crystal & space group & observed & method & volume [Å³ per atom] \\
\hline
D022 MoNi$_3$ & I4/mmm, tetragonal & MoNi3 (Pmmn): volume = 11.90 Å³/atom (diffraction) & DFT (r2SCAN) & 12 \\
LuAl$_3$O$_6$ & P2$_1$/c, monoclinic & - & r²SCAN+rVV10 & 9 \\